Simulation summary

compound & symmetry & system & functional & remark & result & lab value \\
\hline
monoclinic Sc₄AsTeSeS & P2/m & - & DFT-PBEsol & - & formation energy from the elements -1.6 eV/atom & - \\
MgIn$_{2}$AlSn$_{2}$ & Ibam & - & PET-OMat-S (machine-learned potential) & without LO-TO splitting & highest Γ-point phonon frequency 212 cm^-1 & - \\
C$_{5}$H$_{5}$Cl$_{3}$Ti & P2$_{1}$/m & - & r2SCAN+D3(BJ) & - & average volume per atom 14 A^3/atom & volume = 14.71 Å³/atom (296 K, diffraction) \\
TaPt4S7Se3 & P3m1 & +4.5% shear strain between [1-100] and [0001] & TM & - & D(E) averaged from about 0.4 eV below to about 0.4 eV above E$_{F}$ 0.204 states/eV per atom & - \\
orthorhombic Ga₂Rh₂U & Fmmm & - & DFT-PBEsol & - & total magnetic moment per atom 0.0 μ_B/atom & - \\
Cr$_{4}$Ga & I4/m & - & OFR2 & - & formation energy from the elements 0.0 eV/atom & - \\
La2GeBr2 & R-3m & - & optB88-vdW & - & formation energy from the elements -1.7 eV/atom & - \\
RuIrNi$_{3}$Al$_{5}$ & P$\bar{1}$ & P-1 order with 33% unlike pairs & DFT-HSE06 & - & calculated bandgap 0.0 eV & - \\